Simulation summary

Q: What does PBEsol give for the Mg-Pt-Zn compound MgPtZn in Imma?
A: The shear modulus is 60 GPa and the Young's modulus is 156 GPa.

Q: What does r2SCAN give for the (11-20) surface of LiCu2NbS4 in P31?
A: The surface energy is 0.51 J/m².

Q: What does HSEsol give for LiP3H2 in Cc?
A: The volume is 16.4 Å³ per atom.

Task: estimate the r2SCAN+rVV10 result for Ac4Ga2PN5 in C2/c.
Answer: energy of formation -1.15 eV per atom

Task: estimate the r2SCAN+U result for hulsite (Fe3O2(BO3)).
Answer: energy of formation -1.91 eV per atom

Task: estimate the r2SCAN result for BiCuCl4 in I41/a.
Answer: net moment 0.00 μB per atom

Q: What does r2SCAN+rVV10 give for Y5Ge4Se14 in P1?
A: The bulk modulus is 48 GPa.

Q: What does r2SCAN+rVV10 give for LiMgGeS3 in P-31m?
A: The volume is 18.6 Å³ per atom.

Q: What does r2SCAN give for the (10-1) surface of GaAlO3 in P2/c?
A: The surface energy is 1.50 J/m².

Q: What does r2SCAN give for the Ni-Pt compound Ni2Pt3 in R-3m?
A: The density is 16.85 g/cm³, the energy above competing phases is 7 meV/atom, the cohesive energy is 5.40 eV/atom and the states at Fermi level is 0.46 per eV per atom.

Task: estimate the the study of doping limits (r2SCAN, against HSE06's band edges) result for lead bismuth vanadium oxide (PbBiVO5) in C2/m.
Answer: p-type doping limit above the valence-band top 1.65 eV

Q: What does r2SCAN give for plattnerite (PbO2)?
A: The volume is 14.1 Å³ per atom.
When it is measured, the volume is 13.88 Å³/atom (diffraction).